Computed values

Q: What does GW (G0W0 from PBE) give for Al2AsSb (space group P-4m2) (+1.2% uniaxial strain along [001])?
A: The calculated minimum vertical band gap is 1.310 eV.

Task: estimate the GW (G0W0 from PBE) result for wurtzite boron nitride (shear strain of +3% between the [1-100] and [0001] directions).
Answer: calculated minimum vertical band gap 10.21 eV
Experiment gives BN (hexagonal (layered), P63/mmc) a smallest direct gap of 6.42 eV (film, 300 K, photocurrent excitation spectroscopy).

Task: estimate the GLLB-SC result for antifluorite sodium telluride (at a pressure of 6 GPa).
Answer: calculated minimum vertical band gap 5.182 eV

Q: What does PBE0@PBE give for antifluorite Li2S (space group Fm-3m)?
A: The calculated minimum vertical band gap is 6.092 eV.

Task: estimate the rSCAN result for niningerite (magnesium sulfide).
Answer: calculated minimum vertical band gap 4.604 eV

Q: What does r2SCAN give for trigonal CaZn2Sb2 (space group No. 164) (at a pressure of 1.5 GPa)?
A: The calculated minimum vertical band gap is 0.171 eV.
In experiments on CaZn2Sb2 (P-3m1) at ambient pressure, the band gap is 0.26 eV (polycrystal, thermal gap from the Seebeck maximum).

Task: estimate the PBE result for zinc-blende ZnTe (at a pressure of 1.5 GPa).
Answer: calculated minimum vertical band gap 1.248 eV
In experiments on ZnTe (cubic, F-43m) at ambient pressure, the band gap is 2.28 eV (300 K, direct).

Task: estimate the GLLB-SC result for wurtzite zinc sulfide (space group No. 186) (under uniaxial strain of +0.8% in the [0001] direction).
Answer: calculated minimum vertical band gap 3.781 eV
In experiments on unstrained ZnS (2H, P63mc), the band gap is 3.91 eV (2 K, gap at Gamma).

Task: estimate the GW (G0W0 from PBEsol) result for trigonal ordered In0.5Al0.5N (space group No. 156) (under biaxial strain of -3.6% in the (10-10) plane, other dimensions fixed).
Answer: calculated minimum vertical band gap 2.223 eV
In experiments on In0.5Al0.5N (alloy, wurtzite, P63mc), the optical gap is 2.56 eV (film, sputtered on sapphire, degenerate n-type 10^20-10^21 cm-3, Burstein-Moss shifted).

Q: What does optB88-vdW give for Ruddlesden-Popper barium orthostannate (space group No. 139) (under uniaxial strain of -0.8% in the [001] direction)?
A: The calculated minimum vertical band gap is 2.571 eV.

Task: estimate the PBEsol result for trigonal SrMg2As2 (space group No. 164).
Answer: calculated minimum vertical band gap 1.524 eV

Task: estimate the PBE result for T2-MgAl2C2 (space group No. 164).
Answer: calculated minimum vertical band gap 2.974 eV

Q: What does r2SCAN give for tetragonal Cd2ZnTe3 (space group No. 119)?
A: The calculated minimum vertical band gap is 1.367 eV.

Q: What does PBE0 give for cubic gallium arsenide (+3% strain along [001], no Poisson relaxation)?
A: The calculated minimum vertical band gap is 1.605 eV.
In the lab, unstrained GaAs (F-43m) shows a band gap of 1.43 eV (bulk).

Task: estimate the PBE0@PBE result for cubic diamond (carbon) (at a pressure of 4 GPa).
Answer: calculated minimum vertical band gap 7.663 eV
In the lab, C (diamond, Fd-3m) at ambient pressure shows a smallest direct gap of 7.3 eV.

Q: What does GW (G0W0 from PBE) give for zinc-blende indium phosphide?
A: The calculated minimum vertical band gap is 1.169 eV.
When it is measured, the band gap is 1.34 eV (zinc blende, 300 K).